Simulation summary

Calculations on tetragonal Sc$_2$BN$_3$ (space group #123) with LDA yield an electronic DOS in a window of about ±0.4 eV centered on the Fermi energy of 0.188 states/eV per atom. Calculations on Cu3Au-type Ni$_3$Mn with PBE yield an electronic DOS in a window of about ±0.2 eV centered on the Fermi energy of 1.008 states/eV per atom, a spin polarisation in the vicinity of the Fermi level of 0.69 % and a largest single-site spin moment (m$_{max}$) of 3.241 μB. When it is measured, the ordered moment is 3.5 μB (for Mn, roughly).